1. Rb₂ThF₆ in No. 189: r2SCAN cell volume per atom 17.4 Å³/atom; vs lab value: volume = 17.29 Å³/atom (diffraction)
2. K₂BeS₂ in No. 14: HSE06 calculated Eg^dir 3.94 eV
3. NbBr₂Cl₂ in No. 71: r2SCAN+rVV10 cell volume per atom 26.6 Å³/atom
4. cesium cobalt trichloride in No. 194: r2SCAN+rVV10 (remark: the magnetic order is undecided) magnetic moment 0.00 Bohr magnetons per atom
5. Rb₂InH₂(BH₄) in No. 11: r2SCAN ΔEf -0.34 eV/atom
6. Ca₂CuZn₂P₃ in No. 194: HSE06 calculated energy band gap 0.88 eV
7. Ba₂ZnAs₂ in No. 72: HSEsol calculated Eg^dir 1.24 eV, ρ 5.47 g/cc, E_hull (compound itself excluded from the hull) -64 meV/atom
8. Li3AlF6 in R3: HSE06 magnetic moment 0.00 Bohr magnetons per atom